## AgCd2F5 (Cmcm, orthorhombic)
r2SCAN0 results
remark: without LO-TO splitting
highest-frequency Γ mode without LO–TO splitting: 449 cm⁻¹

## Na4SnO3 (Cc)
HSEsol results
remark: without LO-TO splitting
highest-frequency Γ mode without LO–TO splitting: 621 cm⁻¹

## CaHoV2O6 (P21)
r2SCAN+U results
remark: without LO-TO splitting
highest-frequency Γ mode without LO–TO splitting: 671 cm⁻¹

## SnV4O12 (C2)
DFT (r2SCAN) results
remark: without LO-TO splitting
highest-frequency Γ mode without LO–TO splitting: 1062 cm⁻¹

## MgVO2 (R-3m, rhombohedral)
r2SCAN+U results
remark: without LO-TO splitting
highest-frequency Γ mode without LO–TO splitting: 573 cm⁻¹

## AgAl3As2Te2 (P-4m2)
HSEsol results
remark: without LO-TO splitting
highest-frequency Γ mode without LO–TO splitting: 386 cm⁻¹

## rhombohedral LaGaO3 (R-3c)
r2SCANh results
remark: without LO-TO splitting
highest-frequency Γ mode without LO–TO splitting: 734 cm⁻¹

## Mg2MnWO6 (R3, rhombohedral)
r2SCAN+U results
remark: without LO-TO splitting
highest-frequency Γ mode without LO–TO splitting: 792 cm⁻¹

## CaYO(BO3) (Pnma, orthorhombic)
DFT (r2SCAN) results
remark: without LO-TO splitting
highest-frequency Γ mode without LO–TO splitting: 1345 cm⁻¹

## SrGaAsO (P63mc, hexagonal)
hybrid DFT (HSE06) results
remark: without LO-TO splitting
highest-frequency Γ mode without LO–TO splitting: 650 cm⁻¹

## In2VO5 (Pnma, orthorhombic)
r2SCAN+U results
remark: without LO-TO splitting
highest-frequency Γ mode without LO–TO splitting: 795 cm⁻¹

## Na4PbSi2Se6 (C2)
r2SCAN+rVV10 results
remark: without LO-TO splitting
highest-frequency Γ mode without LO–TO splitting: 524 cm⁻¹

## KBrO4 (Pnma, orthorhombic)
hybrid DFT (HSE06) results
remark: without LO-TO splitting
highest-frequency Γ mode without LO–TO splitting: 967 cm⁻¹

## CaC2-type BaO2
PBE0 results
remark: without LO-TO splitting
highest-frequency Γ mode without LO–TO splitting: 962 cm⁻¹
experiment: highest zone-centre phonon = 843 cm⁻¹ (powder, Raman)

## Cu2ZnSnS4 (Pmn21, orthorhombic)
hybrid DFT (HSE06) results
remark: without LO-TO splitting
highest-frequency Γ mode without LO–TO splitting: 366 cm⁻¹
experiment: Cu2ZnSnS4 (I-4): highest zone-centre phonon = 352 cm⁻¹ (single crystal, polarised Raman scattering)

## KNdW2O8 (C2/m)
hybrid DFT (HSE06) results
remark: without LO-TO splitting
highest-frequency Γ mode without LO–TO splitting: 952 cm⁻¹